When LaPt (No. 63) is calculated with PBE0, the atomic volume is 25.4 Å³/atom.

We ran vdW-DF-cx on half-Heusler TiCoSb (F-43m) and found that its atomic volume is 16.5 Å³/atom.

We ran optB86b-vdW on chalcopyrite AgAlS2 (I-42d) and found that its atomic volume is 21.2 Å³/atom. In the lab, it shows a volume of 20.80 Å³/atom (diffraction).

When rhombohedral Bi2Se3 (R-3m) is calculated with vdW-DF-cx, the atomic volume is 28.3 Å³/atom. Experiment gives Bi2Se3 (R-3m) a volume of 28.38 Å³/atom (diffraction).

When Li$_2$Pt$_3$B (No. 212) is calculated with DFT (r2SCAN), the atomic volume is 13.0 Å³/atom. In the lab, it shows a volume of 12.84 Å³/atom (diffraction).

When Cs$_2$CdGe$_3$Se$_8$ (No. 19) is calculated with PBE+D3, the atomic volume is 30.8 Å³/atom. Measurements on it find a volume of 31.10 Å³/atom (293 K, diffraction).

When A15 Ti$_3$Au is calculated with BEEF-vdW, the atomic volume is 16.8 Å³/atom. Measurements on it find a volume of 16.54 Å³/atom (diffraction).

We ran rVV10 on TaCl3 (C2/m) and found that its atomic volume is 23.4 Å³/atom. In experiments on TaCl3 (Fd-3m), the volume is 41.17 Å³/atom (diffraction).